Computed values

According to r2SCAN+rVV10, Zn2HfSnO6 (space group R3) has a calculated E_g^dir of 3.326 eV.

According to DFT-r2SCAN, monoclinic SnSSe (space group Cc) (ε = +1.6% along [010], all other strain components zero) has a calculated E_g^dir of 1.971 eV.

At the GLLB-SC level, ZrHfSe4 (space group Pmmn) shows a calculated E_g^dir of 0.897 eV.

At the HSE06@PBE level, orthorhombic NaLaZr2O6 (space group Imm2) (+1% [010] uniaxial strain) shows a calculated E_g^dir of 5.845 eV.

According to HSE06@PBE, orthorhombic Pb3HfZr2O9 (space group Cmmm) has a calculated E_g^dir of 3.511 eV.

At the r2SCAN0 level, Cu2ScGaO4 (space group P-3m1) shows a calculated E_g^dir of 4.450 eV.

At the HSE06@PBE level, orthorhombic Al2InN3 (space group Cmc21) shows a calculated E_g^dir of 3.314 eV.

At the B3PW91 level, trigonal S (space group P3121) shows a calculated E_g^dir of 3.223 eV.

According to PBEsol+D3(BJ), BaPbO2 (space group P4/mmm) has a calculated E_g^dir of 0.463 eV.

According to DFT-PBEsol, Cd3SeTe2 (space group P3m1) has a calculated E_g^dir of 0.187 eV.

At the DFT-PBEsol level, monoclinic ScAl5N6 (space group C2/m) (ε = +2% along [010], all other strain components zero) shows a calculated E_g^dir of 2.961 eV.

According to DFT-HSE06, rhombohedral LaYGa2O6 (space group R32) has a calculated E_g^dir of 5.236 eV.

According to WC, rutile MgF2 (space group P42/mnm) (ε = -4.5% along [100], all other strain components zero) has a calculated E_g^dir of 7.055 eV. When unstrained MgF2 (P42/mnm) is measured, the optical gap is 11.8 eV (single crystal, approximate one-photon absorption edge).

According to HSE06@PBE, perovskite BaZrS3 (space group Pnma) (+1% biaxial strain in the (100) plane) has a calculated E_g^dir of 1.705 eV. Experiment gives unstrained BaZrS3 (distorted perovskite, Pnma) a band gap of 1.81 eV (ceramic, 300 K, photoluminescence).

At the PBE0@PBE level, cubic Ba2ZrPbO6 (space group Fm-3m) (biaxially strained by -1.5% in the (111) plane) shows a calculated E_g^dir of 4.909 eV.

According to DFT-PBE, trigonal In2GaAlN4 (space group P3m1) has a calculated E_g^dir of 0.469 eV.

At the DFT-r2SCAN level, In4AlGaSe3S3 (space group Cm) shows a calculated E_g^dir of 1.742 eV.

At the HSE06@PBE level, HfZr2SnO8 (space group I-4) shows a calculated E_g^dir of 5.646 eV.

According to B3LYP, hexagonal MoSeTe (space group P-6m2) (biaxially strained by -1% in the (0001) plane) has a calculated E_g^dir of 1.468 eV.

At the DFT-HSE06 level, orthorhombic ScPb2NbO6 (space group Amm2) shows a calculated E_g^dir of 3.855 eV. Experimentally, ScPb2NbO6 (alloy, Pm-3m) has a band gap of 3.2 eV (optical absorption edge).

At the B3LYP level, MgSnS2 (space group P-6m2) shows a calculated E_g^dir of 0.909 eV.

According to GW (G0W0 from PBE), trigonal HgTe (space group P3221) (biaxially strained by +1% in the (0001) plane) has a calculated E_g^dir of 1.344 eV. Experiment gives unstrained HgTe (F-43m) a band gap of 0.0 eV (300 K).

According to DFT-r2SCAN, orthorhombic SrGa2Se4 (space group Cccm) (biaxially strained by +1.2% in the (010) plane) has a calculated E_g^dir of 2.362 eV.

At the PBE0@PBE level, rhombohedral B6N5Sb (space group R32) shows a calculated E_g^dir of 2.304 eV.